Simulation summary

With DFT (r2SCAN), we obtain for EuBa3O3Cl3 in R3 an atomic volume of 25.7 Å^3/atom.
Calculations on NbCa3NaN4 in P-1 (non-spin-polarized) with DFT-PBE yield an atomic volume of 16.3 Å^3/atom.
With r2SCAN+rVV10, we obtain for ReBi2O6F in Cc an atomic volume of 14.0 Å^3/atom.
Calculations on GaSe2S4Cl3 in P-1 with r2SCAN+D4 yield an atomic volume of 27.8 Å^3/atom.
Calculations on MoNbBa2O6 in P42/mmc with r2SCAN+U yield an atomic volume of 13.9 Å^3/atom.
Calculations on Ca3C3Cl2 in C2/m with r2SCAN+rVV10 yield an atomic volume of 18.7 Å^3/atom.
Calculations on UOCl3 in Cmcm with r2SCAN+rVV10 yield an atomic volume of 25.2 Å^3/atom.
With DFT-PBE, we obtain for PtTa in Pmma an atomic volume of 16.5 Å^3/atom.
Calculations on germanium in P-3m1 with DFT (r2SCAN) yield an atomic volume of 22.8 Å^3/atom. In the lab, Ge (Fd-3m) shows a volume of 22.64 Å³/atom (298 K, diffraction).
Calculations on PtNpSb in F-43m with r2SCAN+rVV10 yield an atomic volume of 24.6 Å^3/atom.
Calculations on Fe2MnP in I-4 with DFT (r2SCAN) yield an atomic volume of 11.9 Å^3/atom.
With DFT (r2SCAN), we obtain for RhLi5O4 in C2/m an atomic volume of 9.9 Å^3/atom.
Calculations on Mn3Ag2F12 in P-4m2 with DFT-PBE yield an atomic volume of 14.6 Å^3/atom.
Calculations on rubidium ferrite in I-42d with DFT-PBE yield an atomic volume of 17.3 Å^3/atom. Measurements on RbFeO2 (Pbca) find a volume of 16.86 Å³/atom (298 K, diffraction).
Calculations on zirconium monophosphide in Fm-3m with DFT (r2SCAN) yield an atomic volume of 18.5 Å^3/atom. In experiments on ZrP (Fm-3m), the volume is 18.30 Å³/atom (diffraction).
With r2SCANh, we obtain for AlSrSiH in P-3m1 an atomic volume of 19.3 Å^3/atom.
Calculations on Au4PtGd in R3m with DFT (r2SCAN) yield an atomic volume of 19.2 Å^3/atom.
With DFT (r2SCAN), we obtain for Co2Na2Si2O7 in C2 an atomic volume of 12.7 Å^3/atom.
With r2SCAN+U, we obtain for MnKSbO4 in P4/nmm an atomic volume of 13.8 Å^3/atom.
With DFT (r2SCAN), we obtain for LuCu3O4 in Pm-3n an atomic volume of 10.7 Å^3/atom.
With DFT (r2SCAN), we obtain for AuCaSb in P63mc an atomic volume of 25.1 Å^3/atom. When AuCaSb (P63/mmc) is measured, the volume is 23.85 Å³/atom (diffraction).
Calculations on potassium hydrogen selenite in P-1 with r2SCAN+rVV10 yield an atomic volume of 14.3 Å^3/atom.
With DFT-PBE, we obtain for half-Heusler BiMgLi an atomic volume of 26.5 Å^3/atom.
With DFT (r2SCAN), we obtain for Fe4Ni11S16 in I-42m an atomic volume of 17.3 Å^3/atom.